formula & space group & case & lab value & theory & result \\
\hline
K$_{16}$Cd$_8$OTe$_{15}$ & P$\bar{1}$, no. 2 & - & - & r2SCAN+rVV10 & cell volume per atom 36.3 A^3/atom \\
Nb4V6Pt5B18 & P-3m1 & - & - & r2SCAN & net spin moment 0.00 μB per atom \\
ordered GaAs$_{0.875}$P$_{0.125}$ & F$\bar{4}$3m, no. 216 & - & - & r2SCAN & net spin moment 0.00 μB per atom \\
Ni$_8$CrGe$_7$Te$_8$O$_{48}$ & C2, no. 5 & - & - & r2SCAN+U & crystal density 6.14 g/cm³; E$_{compound}$ − E$_{competing}$ phases 26 meV atom⁻¹ \\
CaLaYO$_4$ & Pnma, no. 62 & - & - & r2SCAN & calculated minimum vertical gap between the valence and conduction bands 3.70 eV \\
D019 YAl$_3$ & - & - & - & LDA & B$_0$ 80 GPa \\
Ag2MoO4 & Fddd & - & Ag2MoO4 (Fd-3m): optical gap = 3.38 eV (the highest of five samples, the lowest being 3.30 eV, at an unstated temperature, by diffuse reflectance, on a powder) & HSE06 & calculated minimum vertical gap between the valence and conduction bands 3.00 eV; calculated electronic band gap E$_g$ with SOC included 2.98 eV \\
LaHfN2 & R-3m & - & - & r2SCAN & modulus of rigidity (G) 125 GPa; E-modulus 309 GPa \\
Th$_2$HgTe & Fm$\bar{3}$m, no. 225 & - & - & HSE06 & calculated E$_{gap}$ 0.00 eV \\
YAgO$_2$ & R$\bar{3}$m, no. 166 & - & - & HSE06 & calculated E$_{gap}$ 3.82 eV \\
CaSc$_2$O$_4$(001) surface & Pnma, no. 62 & - & - & r2SCAN+rVV10 & surface energy σ 1.39 J m-2 \\
Y2Te3 & R-3m & - & - & r2SCAN+D4 & cell volume per atom 35.0 A^3/atom \\
SmI3 & Cmcm & - & SmI3 (R-3): density = 5.1 g/cm³ & r2SCAN+rVV10 & crystal density 5.94 g/cm³; E$_{compound}$ − E$_{competing}$ phases -171 meV atom⁻¹ \\
Ti$_3$C(0001) surface & P$\bar{3}$m1, no. 164 & - & - & r2SCAN & surface energy σ 1.99 J m-2 \\
VIr$_2$Pt$_6$(0001) surface & P$\bar{3}$1m, no. 162 & - & - & r2SCAN & electron work function 5.29 eV \\
Li$_4$Ag$_5$CuCd$_4$In$_{10}$S$_{24}$ & P$\bar{4}$, no. 81 & - & - & r2SCAN+rVV10 & modulus of rigidity (G) 16 GPa; E-modulus 43 GPa \\
Mg2HfS4 & Cmmm & (201) surface, sites: 1 & - & the study of adsorption in the RPA (on RPBE's orbitals and r2SCAN+rVV10's structures) & adsorption energy of CO in the random phase approximation -0.42 eV \\
Pt$_2$Cu$_5$ & C2/m, no. 12 & - & - & r2SCAN & crystal density 13.26 g/cm³; E$_{compound}$ − E$_{competing}$ phases 35 meV atom⁻¹; crystal binding energy relative to isolated atoms 4.53 eV atom⁻¹; total density of states (TDOS) at E$_F$ 0.31 per eV per atom \\
CsPd$_6$S$_2$ & P$\bar{3}$, no. 147 & - & - & r2SCAN & modulus of rigidity (G) 17 GPa; E-modulus 45 GPa \\
Cd$_4$MnTeSe$_4$ & I$\bar{4}$, no. 82 & - & - & r2SCAN+rVV10 & electron density-of-states effective mass 0.06 m₀; hole DOS mass 1.15 m₀; minimum CB to CB+1 separation ΔE$_{min}$ around the CBM 3.26 eV; smallest principal value of the conduction-band effective mass tensor 0.10 m₀; m*$_e$ along the heaviest axis 0.10 m₀; magnitude of the exchange splitting of the conduction band edge 0.22 eV \\
Rh$_2$HfGe(213) surface & I4/mmm, no. 139 & - & - & r2SCAN & surface energy σ 1.81 J m-2 \\
V3Pd22In7 & Cmmm & - & - & r2SCAN & cell volume per atom 15.8 A^3/atom \\
PoO2 & Fm-3m & (110) surface & - & r2SCAN+rVV10 & surface energy σ 0.81 J m-2 \\
TiWO$_5$ & C2/m, no. 12 & - & - & DD-r2SCANH with spin-orbit coupling & lowest direct band-to-band transition energy minus band gap in DD-r2SCANH 0.65 eV \\